[HSE03] YRu2GeAs in No. 107: atomic volume = 17.3 Å³/atom
[PBEsol] Ti3Mo2Rh in No. 123: density of states within about 0.2 eV of the Fermi energy = 0.989 states/eV per atom
[SevenNet-0+D3(BJ) (machine-learned potential)] monoclinic Y2O3, uniaxial [100] strain of +2.25%, laterally clamped: minimum optical phonon frequency ω_min at the Γ point (imaginary modes negative) = 84.86 1/cm
[RPA@r2SCAN] CaLiZrIn in No. 216: heat of formation = -0.04 eV per atom
[HSE06] InB4P4Sb in No. 82, lattice fixed to that of GaB4P4Sb: computed lowest direct band-gap energy E_dir = 2.178 eV
[MACE-MPA-0 (machine-learned potential)] LiNbO3 in P-1: atomic volume = 12.9 Å³/atom; vs expt.: LiNbO3 (R3c): volume 10.62 Å³/atom (diffraction)
[r2SCAN+D3(BJ)-ATM] In2GaAl2As5 in No. 160: average electron effective mass = 0.07 mₑ
[LDA] SrFe2SiP in I4mm, on the lattice of CaFe2SiP: computed energy gap = 0.00 eV